[PBE] AgCuNiSn [F-43m, No. 216]: lattice constant a = 6.269 Å, density = 9.405 g/cm³, mean distance to the nearest neighbour = 2.715 Å, shortest distance from Ni to its first shell of neighbours = 2.715 Å, longest distance from Ni to its first shell of neighbours = 2.715 Å
[PBE] Ba2ZrTiO6 [P4mm, No. 99], +2% uniaxial strain along [100], other dimensions held: theoretical band gap = 2.45 eV; vs measured: unstrained Ba2ZrTiO6 (alloy, Pm-3m): band gap = 3.3 eV (diffuse reflectance)
[r²SCAN] RuCoNi2Si8 [P4mm, No. 99]: density of states within about 0.4 eV of the Fermi level = 0.262 states/eV per atom
[PBEsol] FeCo3 [Pmmm, No. 47], -2% uniaxial strain along [010]: volume = 10.5 Å³/atom
[SCAN] TaCrN2 [P3m1, No. 156]: theoretical band gap = 0.00 eV
[r²SCAN] FeAl [Pm-3m]: density of states within about 0.2 eV of the Fermi level = 1.016 states/eV per atom, mean Fermi velocity = 3.238 10⁵ m/s, spin polarisation near the Fermi level = -82.39 %, largest spin moment on one atom = 0.836 μB; vs measured: ordered moment = 0 μB (for Fe)
[LDA] ZnO [P4/nmm, No. 129]: lowest optical phonon at the zone centre (negative if imaginary) = -276.2 cm⁻¹
[GW (G₀W₀@PBE)] 2H-SiC [P63mc], +1% uniaxial strain along [0001], other dimensions held: theoretical smallest direct gap = 4.956 eV; vs measured: unstrained SiC (3C, F-43m): smallest direct gap = 6.0 eV (298 K)
[PBEsol] HfZr2NbSi4 [Pmmm]: density of states within about 0.2 eV of the Fermi level = 0.503 states/eV per atom
[LDA] hcp Cu [P63/mmc], at 9 GPa: density of states within about 0.2 eV of the Fermi level = 0.301 states/eV per atom, mean Fermi velocity = 10.47 10⁵ m/s
[PBE] Ca2RuTaO6 [I4/m, No. 87]: net magnetic moment = 0.10 μB/atom
[PET-OMAD-S (machine-learned potential)] GaAl2N3 [Cm, No. 8], Cm order with 39% unlike pairs: formation energy = -1.20 eV/atom
[PBE+D3(BJ)] Mo2SSe3 [P3m1], +1.5% biaxial strain in the (0001) plane (remark: without LO-TO splitting): highest zone-center phonon frequency = 425 cm-1
[PET-OMAD-S (machine-learned potential)] W2ReO9 [Cmmm, No. 65], +0.75% uniaxial strain along [100]: energy relative to the unstrained cell = 0.521 meV/atom, uniaxial stress, positive in tension = 1.652 GPa
[SevenNet-0 (machine-learned potential)] Zr6CuZn [Pm-3, No. 200]: volume = 20.7 Å³/atom
[rVV10] α-MoCl3, -1.2% biaxial strain in the (001) plane: longest distance from Cl to its first shell of neighbours = 2.535 Å, strain normal to the (001) plane = 0.772 %